r2SCANh gives CdAlSbTe [R3m, No. 160] a formation enthalpy of -0.44 eV atom⁻¹. r2SCAN meta-GGA gives AgAlSiO4 [R3c] a formation enthalpy of -2.47 eV atom⁻¹. r2SCAN+rVV10 gives ErSiO [P-3m1, No. 164] a formation enthalpy of -2.18 eV atom⁻¹. r2SCAN meta-GGA gives scheelite-type SrMoO4 [I41/a] a formation enthalpy of -2.78 eV atom⁻¹. When it is measured, the formation enthalpy is -1544 kJ/mol. r2SCAN meta-GGA predicts that Zr3CN2 [P-3m1, No. 164] has a formation enthalpy of -1.66 eV atom⁻¹. r2SCAN meta-GGA gives YbPb [P4/mmm, No. 123] a formation enthalpy of -0.64 eV atom⁻¹. Experimentally, it has a formation enthalpy of -116.9 kJ/mol (298 K, Knudsen effusion mass spectrometry). r2SCAN+rVV10 predicts that HgGa4As4S [R3m, No. 160] has a formation enthalpy of -0.41 eV atom⁻¹. r2SCAN+rVV10 predicts that Tl2InGaTe4 [I-42m, No. 121] has a formation enthalpy of -0.46 eV atom⁻¹. HSE06 hybrid DFT predicts that NbV3O8 [Amm2] has a formation enthalpy of -2.67 eV atom⁻¹. r2SCAN meta-GGA gives α-ZnSO4 a formation enthalpy of -1.57 eV atom⁻¹. When it is measured, the formation enthalpy is -982.8 kJ/mol (orthorhombic, 298 K). r2SCAN meta-GGA gives zinc-blende ZnS a formation enthalpy of -0.98 eV atom⁻¹. In experiments on ZnS (F-43m), the formation enthalpy is -202.9 kJ/mol (sphalerite, 298 K). r2SCAN+rVV10 predicts that Hg2ZnSe3 [Imm2, No. 44] has a formation enthalpy of -0.42 eV atom⁻¹. r2SCAN+rVV10 predicts that BaB6 [Pm-3m, No. 221] has a formation enthalpy of -0.52 eV atom⁻¹. Measurements on BaB6 (Pm-3m) find a formation enthalpy of -79.6 kcal/mol, or -0.493 eV/atom (298 K). HSE06 hybrid DFT predicts that ordered Mg0.2Cd0.8Te [I-4m2, No. 119] has a formation enthalpy of -0.68 eV atom⁻¹. r2SCAN meta-GGA gives LaSc4Ag5 [P4/mmm] a formation enthalpy of -0.26 eV atom⁻¹. r2SCAN meta-GGA predicts that Li3Sr3Ni4N4 [Immm, No. 71] has a formation enthalpy of -0.57 eV atom⁻¹. r2SCAN+rVV10 gives sulvanite Cu3NbS4 [P-43m, No. 215] a formation enthalpy of -0.69 eV atom⁻¹. r2SCAN+D4 predicts that GaS2 [P-1, No. 2] has a formation enthalpy of -0.56 eV atom⁻¹. r2SCAN+rVV10 predicts that In2Te3 [Cc, No. 9] has a formation enthalpy of -0.42 eV atom⁻¹. Experimentally, In2Te3 (F-43m) has a formation enthalpy of -47 kcal/mol (298 K). r2SCAN+rVV10 gives Ge5Te6 [P-3m1] a formation enthalpy of -0.03 eV atom⁻¹. r2SCAN meta-GGA predicts that Pd3Cu13 [Amm2, No. 38] has a formation enthalpy of -0.06 eV atom⁻¹. r2SCAN+rVV10 predicts that Sc4SbTe4 [C2/m, No. 12] has a formation enthalpy of -1.38 eV atom⁻¹. r2SCANh gives Ag2HgSiSeS3 [Pc, No. 7] a formation enthalpy of -0.43 eV atom⁻¹. r2SCAN meta-GGA predicts that Mg3Au2In [Pmc21] has a formation enthalpy of -0.46 eV atom⁻¹.